DFT results

Q: What does SCAN give for PbBeZn2Se4 (P3m1, no. 156)?
A: The cell volume per atom is 24 Å^3/atom.

Q: What does r2SCAN meta-GGA give for RhAu8 (I4/mmm) (+1.5% uniaxial strain along [001])?
A: The cell volume per atom is 17 Å^3/atom.

Task: estimate the MACE-MPA-0 (machine-learned potential) result for Mn2Ge (P-62m, no. 189) (remark: doubtful: it relaxed to a cell whose proportions differ from the given one's by over 8%).
Answer: cell volume per atom 14 Å^3/atom

Task: estimate the PBEsol+D3(BJ) result for stannite copper cadmium germanium selenide (-3% biaxial strain in the (100) plane).
Answer: cell volume per atom 22 Å^3/atom

Q: What does GGA-PBEsol give for YFeB (P4/nmm, no. 129) (+3% biaxial strain in the (001) plane)?
A: The cell volume per atom is 16 Å^3/atom.

Task: estimate the SevenNet-0 (machine-learned potential) result for CsLaGe2O6 (P4/mmm, no. 123).
Answer: cell volume per atom 12 Å^3/atom

Task: estimate the r2SCAN+rVV10 result for TiNbCo2Cu (Ama2).
Answer: cell volume per atom 13 Å^3/atom

Q: What does r2SCAN+rVV10 give for ScRhGe (P-62m, no. 189) (+1.6% uniaxial strain along [11-20])?
A: The cell volume per atom is 16 Å^3/atom.

Experimentally, Nb (Im-3m) has a volume of 18.07 Å³/atom (diffraction).
Task: estimate the TM result for Nb (Fd-3m).
Answer: cell volume per atom 19 Å^3/atom

As measured, unstrained Al2Cu (I4/mcm) has a volume of 14.96 Å³/atom (diffraction).
Q: What does r2SCAN meta-GGA give for theta-Al2Cu (I4/mcm) (-2.25% uniaxial strain along [100])?
A: The cell volume per atom is 14 Å^3/atom.

Task: estimate the r2SCAN+D3(BJ) result for GaBiSe2Te (P3m1, no. 156) (-0.8% biaxial strain in the (0001) plane).
Answer: cell volume per atom 27 Å^3/atom

Task: estimate the GGA-PBEsol result for SnSi7C3Ge5 (R3m, no. 160).
Answer: cell volume per atom 18 Å^3/atom

Q: What does r2SCAN meta-GGA give for Au2ZnSiS4 (Pc, no. 7)?
A: The cell volume per atom is 22 Å^3/atom.

Q: What does HSE06 hybrid DFT give for Hf3Ge2 (P4/mbm, no. 127)?
A: The cell volume per atom is 19 Å^3/atom.

Q: What does PET-OMAD-S (machine-learned potential) give for Ga6Al2P5Sb3 (R3m, no. 160) (-1.6% biaxial strain in the (11-20) plane)?
A: The cell volume per atom is 23 Å^3/atom.

Q: What does GFN1-xTB (tight binding) give for AgCu7 (Fm-3m)?
A: The cell volume per atom is 15 Å^3/atom.

Task: estimate the r2SCAN meta-GGA result for In3Se2S2 (C2/m).
Answer: cell volume per atom 25 Å^3/atom

When CF4 (C2/c) at ambient pressure is measured, the volume is 13.28 Å³/atom (diffraction).
Task: estimate the DFT-LDA result for α-carbon tetrafluoride (C2/c, no. 15) (at 4 GPa).
Answer: cell volume per atom 9 Å^3/atom

Q: What does PET-MAD-S 1.6 (machine-learned potential) give for LiAg2PSe4 (I-4, no. 82)?
A: The cell volume per atom is 24 Å^3/atom.

Task: estimate the HSE06 hybrid DFT result for Na3GaTe4 (I-42m, no. 121).
Answer: cell volume per atom 37 Å^3/atom

Task: estimate the r2SCAN meta-GGA result for Ca2LaPt2PdGa3 (Amm2, no. 38).
Answer: cell volume per atom 20 Å^3/atom

Q: What does WC give for inverse perovskite Ti3InN?
A: The cell volume per atom is 14 Å^3/atom.

Task: estimate the r2SCAN meta-GGA result for Ni12AlSi3 (P4/mmm, no. 123).
Answer: cell volume per atom 11 Å^3/atom

Task: estimate the PET-OMat-S (machine-learned potential) result for copper titanate (Pnma, no. 62).
Answer: cell volume per atom 10 Å^3/atom

Task: estimate the PET-MAD-S 1.6+D3(BJ) (machine-learned potential) result for In3AlP3As (P3m1, no. 156) (-0.75% biaxial strain in the (0001) plane).
Answer: cell volume per atom 24 Å^3/atom

Measurements on CuS (P63/mmc) find a volume of 16.96 Å³/atom (295 K, diffraction).
Q: What does r2SCAN meta-GGA give for copper(II) sulfide (R3m, no. 160)?
A: The cell volume per atom is 17 Å^3/atom.

Task: estimate the HSE06 hybrid DFT result for K2SrZn2Se3S (P1, no. 1) (P1 order with 44% unlike pairs).
Answer: cell volume per atom 28 Å^3/atom

Task: estimate the GGA-PBEsol result for Cs2VCl5Br (I4mm).
Answer: cell volume per atom 29 Å^3/atom

Q: What does PET-OMat-S (machine-learned potential) give for TaPb2 (Fddd, no. 70) (+3% uniaxial strain along [010])?
A: The cell volume per atom is 25 Å^3/atom.

Q: What does rev-vdW-DF2 give for sodium tin bromide (P1, no. 1)?
A: The cell volume per atom is 32 Å^3/atom.

Task: estimate the HSE06 hybrid DFT result for PtAu2InBi (P3m1, no. 156).
Answer: cell volume per atom 25 Å^3/atom

Q: What does PET-MAD-S 1.6 (machine-learned potential) give for Nb7Mo (P4/mmm, no. 123) (+0.75% biaxial strain in the (110) plane)?
A: The cell volume per atom is 18 Å^3/atom.